Simulation summary

K3Mo10O30 (C2/m) | r2SCAN+D4 | total magnetic moment per atom 0.00 μB/atom
rutile-type CrO$_2$ | rev-vdW-DF2 | total magnetic moment per atom 0.67 μB/atom [experiment: saturation moment per atom 0.69 μB (rutile)]
cubic Eu (Im$\bar{3}$m) | optB86b-vdW (remark: in its own antiferromagnetic order) | total magnetic moment per atom 0.00 μB/atom
DyFeO$_3$ orthoferrite | DFT (PBEsol) (remark: in its own antiferromagnetic order; 4f moments left out) | total magnetic moment per atom 0.00 μB/atom
Pt (Fm-3m) | vdW-DF2 | total magnetic moment per atom 0.00 μB/atom
Heusler Co$_2$TiSn (Fm$\bar{3}$m) | revPBE+D3 | total magnetic moment per atom 0.50 μB/atom [experiment: saturation moment per atom 0.472 μB (Heusler, L2_1)]
orthorhombic GdSi (Pnma) | vdW-DF-cx (remark: in its own antiferromagnetic order) | total magnetic moment per atom 0.00 μB/atom [experiment: saturation moment per atom 3.65 μB (single crystal, in a saturating field, 4.2 K, pulsed-field magnetization up to 40 T)]
CaTi2O4-type MgCr$_2$O$_4$ | B3LYP (remark: in its own antiferromagnetic order) | total magnetic moment per atom 0.00 μB/atom
tetragonal KO$_2$ (I4/mmm) | r2SCANh | total magnetic moment per atom 0.33 μB/atom
hexagonal Ni$_2$Mo$_3$O$_8$ (P6$_3$mc) | DFT-LDA | total magnetic moment per atom 0.00 μB/atom
Ti$_3$SiC$_2$ MAX phase | BEEF-vdW | total magnetic moment per atom 0.00 μB/atom
orthorhombic LaNi$_{12}$B$_6$ (Cmc2$_1$) | vdW-DF2 | total magnetic moment per atom 0.00 μB/atom